Computed values

formula & symmetry & measured & theory & remark & E_f [eV atom⁻¹] \\
\hline
MoCo3 & R-3m & MoCo3 (P63/mmc): formation enthalpy -21.2 kJ/mol, or -0.05493 eV/atom (298 K, solid-electrolyte emf data) & GGA-PBEsol & - & -0.09 \\
BaSrHgGe & F-43m & - & PET-OMAD-S (machine-learned potential) & - & -0.56 \\
Cu2MoSe4 & Ama2 & - & DFT-LDA & doubtful: it includes the strain energy of another functional's geometry & -0.05 \\
Pb2Te5 & C2/m & - & DFT-LDA & doubtful: it includes the strain energy of another functional's geometry & -0.02 \\